DFT results

Compound & Space group & System & Functional & Remark & Result & measured \\
\hline
SrCaHfZrO$_6$ & F$\bar{4}$3m & - & SevenNet-l3i5 (machine-learned potential) & - & volume 14.3 Å³ per atom & - \\
VNbO$_4$ & I4$_1$md & spin polarization neglected & r²SCAN & doubtful: it includes the strain energy of another functional's geometry & energy relative to the ferromagnetic start 740.0 meV per V atom & - \\
WSSe & P$\bar{3}$m1 & biaxially strained by +1.5% in the (0001) plane & PBE+D3(BJ) & without LO-TO splitting & highest zone-center phonon frequency 415 cm⁻¹ & WSSe (Janus 2H-type monolayer, P3m1): highest zone-centre phonon 420 cm⁻¹ (monolayer, 298 K, Raman) \\
LiBiI$_4$ & Imma & biaxially strained by +1% in the (001) plane & PBE & - & energy relative to the unstrained cell 0.362 meV/atom; mean in-plane stress, positive in tension 0.158 GPa & - \\
L21 TiNi$_2$In & - & biaxially strained by +1.5% in the (001) plane & PBEsol & - & volume 13.9 Å³ per atom & - \\
TiTa$_2$NbAl$_8$ & Imm2 & - & PET-OMAD-S (machine-learned potential) & - & shear modulus (Hill average) 65.74 GPa; Young's modulus (Hill average) 168.1 GPa & - \\
Rh (rhodium) & Fm$\bar{3}$m & - & PBE & - & density of states at the Fermi level 1.352 states/eV per atom; mean Fermi velocity 5.967 10⁵ m/s; shear modulus (Hill average) 155.4 GPa; Young's modulus (Hill average) 388.2 GPa; elastic constant C11 415.1 GPa; elastic constant C12 179.5 GPa & shear modulus 150 GPa (298 K), Young's modulus 378.93 GPa (polycrystal, 298 K), C11 413 GPa (single crystal), C12 194 GPa (single crystal) \\
W$_3$Ta$_3$PtAg & Pmmm & biaxially strained by -1.5% in the (001) plane & PBEsol & - & density of states within about 0.2 eV of the Fermi level 0.793 states/eV per atom; energy relative to the unstrained cell 8.929 meV/atom; mean in-plane stress, positive in tension -5.965 GPa & - \\
Sc$_2$RuBiO$_6$ & R3 & biaxially strained by -1.5% in the (0001) plane & MACE-MPA-0 (machine-learned potential) & - & volume 12.7 Å³ per atom & - \\
GeTeSe$_4$ & Cmmm & - & PBEsol & - & volume 26.3 Å³ per atom & - \\
NbMoS$_4$ & R3m & +1.6% uniaxial strain parallel to [1$\bar{1}$00] & r2SCAN+rVV10 & - & density of states within about 0.2 eV of the Fermi level 0.410 states/eV per atom & - \\
rock salt lead telluride & - & - & WC & - & volume 33.3 Å³ per atom & volume 33.60 Å³/atom (diffraction) \\
wurtzite boron nitride & - & biaxially strained by +2.4% in the (0001) plane & HSE06 & - & theoretical smallest direct gap 9.508 eV & BN (hexagonal (layered), P63/mmc): smallest direct gap 6.42 eV (film, 300 K, photocurrent excitation spectroscopy) \\
SnMoS$_4$ & P$\bar{6}$m2 & biaxially strained by +2.4% in the (0001) plane & r2SCAN+rVV10 & - & volume 20.9 Å³ per atom & - \\
TiVO$_3$ & R3c & - & PBE & - & volume 10.3 Å³ per atom & - \\
Co3Ge2 & P-6m2 & +1.5% uniaxial strain along [0001] & SCAN & - & net magnetic moment 0.67 μB per atom & - \\
Sr2PbHfO6 & Fm-3m & - & LDA & doubtful & hole mass (harmonic mean over directions) 1.194 m_e & - \\
RuCuAl4 & P4/mmm & +2% biaxial strain in the (001) plane & WC & - & density of states within about 0.2 eV of the Fermi level 0.354 states/eV per atom & - \\
InGa$_2$As$_3$ & Imm2 & - & GFN1-xTB (tight binding) & - & volume 24.4 Å³ per atom & - \\
NaMnNO4 & Pnma & - & r²SCAN & - & theoretical gap between filled and empty bands at the mesh's k-points, which can be wider than the band gap (0 if under 0.1 eV) 2.47 eV & - \\
cubic LaCoO3 & Pm-3m & at 7.5 GPa & HSEsol & doubtful & largest spin moment on one atom 0.006 μB & - \\
GeSi$_2$O$_6$ & C222 & biaxially strained by +2.4% in the (001) plane & PBEsol & - & energy relative to the unstrained cell 5.927 meV/atom; mean in-plane stress, positive in tension 2.764 GPa & - \\
ScAlB2N4 & P3m1 & - & PBEsol & - & density 3.484 g/cm³; mean distance to the nearest neighbour 1.695 Å; lattice constant a 2.893 Å; lattice constant c 19.67 Å; mean distance from the Sc site to its 4 nearest neighbours 1.990 Å & - \\
cubic perovskite PbMoO3 & Pm-3m & - & PBEsol & - & density 9.318 g/cm³; mean distance to the nearest neighbour 2.150 Å; lattice constant a 3.970 Å; mean distance from the Pb site to its 12 nearest neighbours 2.807 Å & a = 3.999 Å (neutron powder diffraction at room temperature) \\
Ca$_3$CTe & Pm$\bar{3}$m & -2.25% uniaxial strain parallel to [001] & PET-MAD-S 1.6 (machine-learned potential) & - & energy relative to the unstrained cell 4.340 meV/atom; uniaxial stress, positive in tension -2.549 GPa & - \\
orthorhombic barium indate & - & +2% uniaxial strain parallel to [100] & PBEsol & doubtful & hole mass (harmonic mean over directions) 0.694 m_e & - \\
CoNiSi$_4$ & R$\bar{3}$m & uniaxially strained by +3% along [0001], zero transverse strain & PBEsol & doubtful & uniaxial stress, positive in tension 8.394 GPa & - \\
VS$_2$ (vanadium disulfide) & - & free-standing 2D crystal & PBE & - & largest spin moment on one atom 0.809 μB; density of states within about 0.2 eV of the Fermi level 0.392 states/eV per atom; spin polarisation near the Fermi level -9.40 % & - \\
fluorite cadmium fluoride & - & - & PET-OMat-S (machine-learned potential) & - & volume 13.8 Å³ per atom & volume 13.03 Å³/atom (diffraction) \\
Cd$_4$P$_2$Se & P$\bar{6}$m2 & - & PET-OMAD-S (machine-learned potential) & - & shear modulus (Hill average) 10.54 GPa; Young's modulus (Hill average) 29.40 GPa; elastic constant C11 88.70 GPa; elastic constant C12 52.97 GPa; elastic constant C13 21.51 GPa; elastic constant C33 64.37 GPa & - \\
TaNb$_2$C$_3$ & R32 & -1.5% uniaxial strain parallel to [0001] & PET-MAD-S 1.6 (machine-learned potential) & - & lowest optical phonon at the zone centre (negative if imaginary) 166.8 cm⁻¹ & - \\
Ag$_2$BiAsSnS$_6$ & P312 & - & MACE-MPA-0 (machine-learned potential) & without LO-TO splitting & highest zone-center phonon frequency 263 cm⁻¹ & - \\